Calculated properties

We ran HSEsol on V2CrIr9 (space group P4/mmm) and found that its computed band gap is 0.0 eV. We ran SCAN on Pd₂CuGa (space group P4/mmm) (-1.6% biaxial strain in the (001) plane) and found that its computed band gap is 0.0 eV. We ran HISS on Y3Pd2Al (space group P4/mmm) and found that its computed band gap is 0.0 eV. We ran SCAN+rVV10 on HfSnPtS₆ (space group P3m1) (on the lattice of HfSnPtSe6) and found that its computed band gap is 1.0 eV. We ran PBEsol on YCrGa₅ (space group P4/mmm) (spins alternating (001) planes) and found that its computed band gap is 0.0 eV. When Sr2HfZrF12 (space group C222) is calculated with PBE0-1/3, the computed band gap is 10.7 eV. We ran rev-vdW-DF2 on PdPtSn₂S₆ (space group Cm) and found that its computed band gap is 0.8 eV. When Ag₂CuAl₂ (space group I4mm) is calculated with vdW-DF3-opt1, the computed band gap is 0.0 eV. When Pt₃NiS₈ (space group R3̄m) (+2.4% biaxial strain in the (10-10) plane, other dimensions held) is calculated with rev-vdW-DF2 (remark: doubtful: the gap is so narrow that the bands may be crossed or inverted), the computed band gap is 0.1 eV. When VTe₂ (space group P3̄m1) is calculated with r²SCAN, the computed band gap is 0.0 eV. When CoPt12Li3 (space group P4/mmm) is calculated with PBEsol+DMFT, the computed band gap is 0.0 eV. When BaNiS2O8 (space group R-3) is calculated with PBE0, the computed band gap is 6.7 eV. We ran HSE06+D3(BJ) on HfW2S8 (space group P-3m1) and found that its computed band gap is 1.4 eV. When BaPbO₂ (space group P4/mmm) is calculated with HISS, the computed band gap is 1.5 eV. When C₇H₃F₂P (space group P2₁/m) is calculated with HSE06+D3(BJ), the computed band gap is 3.4 eV. We ran HSE03 on ScSn2N3 (space group P-3m1) and found that its computed band gap is 0.0 eV. We ran SG4 on Sr2Pd2Ag (space group C2/c) and found that its computed band gap is 0.0 eV. When Rb3KZn2Pb2 (space group Pm) (-2.25% biaxial strain in the (001) plane) is calculated with vdW-DF3-opt2, the computed band gap is 0.1 eV. When NaSrZrBiO₆ (space group F4̄3m) is calculated with HSE06, the computed band gap is 3.2 eV. When tetragonal SrSnO₃ (space group I4/mcm) is calculated with mBJ, the computed band gap is 3.5 eV. In experiments on SrSnO3 (Pnma), the band gap is 3.93 eV. When Mg5SSeTe3 (space group R3m) (-2.4% uniaxial strain along [1-100]) is calculated with r²SCAN, the computed band gap is 2.1 eV. When Ga2Si2O7 (space group C2/m) is calculated with RS-DDH, the computed band gap is 6.8 eV. When ordered LaCuAl₀.₅In₀.₅Ga₂ (space group Pmm2) (-1.5% biaxial strain in the (100) plane) is calculated with HSE06, the computed band gap is 0.0 eV. When Ag₃AsO₄ (space group C2/c) is calculated with HSE06, the computed band gap is 1.3 eV. In experiments on Ag3AsO4 (P-43n), the band gap is 1.6 eV (powder).